Calculated properties

1. tetragonal Ir2AgTi in P4/mmm, tetragonal: PET-OMat-S (machine-learned potential) lowest ω_opt(Γ) (< 0 if imaginary) 88.32 cm^-1
2. rhombohedral CoPtOSe in R3m, rhombohedral, uniaxial [1-100] strain of +2.25%, laterally clamped: PW91 theoretical E_g 0.00 eV
3. copper(I) bromide (CuBr), sheet: PBEsol+D3 theoretical E_g 1.96 eV
4. tetragonal Al8Cu4Th in I4/mmm, tetragonal: AM05 (remark: doubtful: it includes the strain energy of another functional's geometry) E_f -0.29 eV atom⁻¹
5. orthorhombic NiPtFe in Imm2, orthorhombic: DFT-PBE average DOS within approximately ±0.2 eV of the Fermi level 0.810 states/eV per atom, average Fermi velocity 3.481 10⁵ m/s, spin polarisation near the Fermi level -48.38 %, largest single-site spin moment (m_max) 2.890 μ_B
6. monoclinic NaO3Cl in P2_1/m, monoclinic: PBEsol+D3(BJ) (remark: doubtful) hole effective mass m_h* harmonically averaged over directions 2.777 m0
7. tetragonal ZrOS in P4/nmm, -1% biaxial strain in the (001) plane: DFT-HSE06 theoretical E_g^dir 1.552 eV
8. orthorhombic AgIrMoTi in Pmm2, orthorhombic: DFT (LDA) average DOS within approximately ±0.2 eV of the Fermi level 0.941 states/eV per atom, average Fermi velocity 2.860 10⁵ m/s
9. In2Ga2SeTe3 in Fmm2: PET-OMAD-S (machine-learned potential) mean atomic volume 27.6 Å3/atom
10. hexagonal tungsten mononitride in P-6m2, hexagonal, under uniaxial strain of +1.6% in the [1-100] direction: DFT-PBEsol average DOS within approximately ±0.2 eV of the Fermi level 0.518 states/eV per atom, average Fermi velocity 6.966 10⁵ m/s
11. NaCdSb in Pnma, +2.4% biaxial strain in the (100) plane: r²SCAN+D3(BJ) mean atomic volume 27.0 Å3/atom
12. CaCu5-type lanthanum pentanickel in P6/mmm, hexagonal, at 4 GPa: vdW-DF (remark: doubtful: the smearing may have much effect on the result) magnetic moment 0.16 Bohr magnetons per atom
13. wurtzite mercury sulfide in P6_3mc, hexagonal: rSCAN mean atomic volume 26.3 Å3/atom [lab value: HgS (F-43m): volume 25.05 Å³/atom (diffraction)]
14. V2O2Te in I41md, at 15 GPa: SCAN average DOS within approximately ±0.2 eV of the Fermi level 0.697 states/eV per atom, spin polarisation near the Fermi level 50.74 %, largest single-site spin moment (m_max) 1.005 μ_B
15. Ti2Ag in I4/mmm, +3% uniaxial strain along [110]: DFT (LDA) (remark: without LO-TO splitting) ω_max(Γ) 304 cm^-1
16. orthorhombic SiGe7 in Amm2, orthorhombic: PET-MAD-S 1.6 (machine-learned potential) mean atomic volume 22.5 Å3/atom
17. GeGaSbTe4, sheet, both in-plane lattice constants changed by +1.2%: DFT-PBE (remark: doubtful) electron affinity (EA) 5.01 eV
18. tetragonal Cd2TeSe in P-4m2, tetragonal, under biaxial strain of -1.2% in the (110) plane: Stillinger-Weber (force field) mean atomic volume 30.3 Å3/atom
19. hexagonal carbon dioxide (CO2) in P6_222, hexagonal, at 12 GPa: DFT-r2SCAN (remark: doubtful) hole effective mass m_h* harmonically averaged over directions 1.571 m0
20. SbNbC2, sheet, uniaxially strained in-plane by -2.4%, normal to a shortest lattice vector: DFT-PBE CBM effective mass 0.24 m0
21. hexagonal GaInS2 in P-6m2, hexagonal, constrained to the InGaSe2 lattice: PBEsol+D3 theoretical E_g 0.47 eV
22. trigonal TiTa2C3 in P-3m1, trigonal: DFT-r2SCAN mean atomic volume 10.8 Å3/atom
23. LaRh2Ge2 in I4/mmm, at 8 GPa: AM05 average DOS within approximately ±0.2 eV of the Fermi level 0.519 states/eV per atom
24. cubic ScB3N4 in P-43m, cubic: rSCAN mean atomic volume 7.8 Å3/atom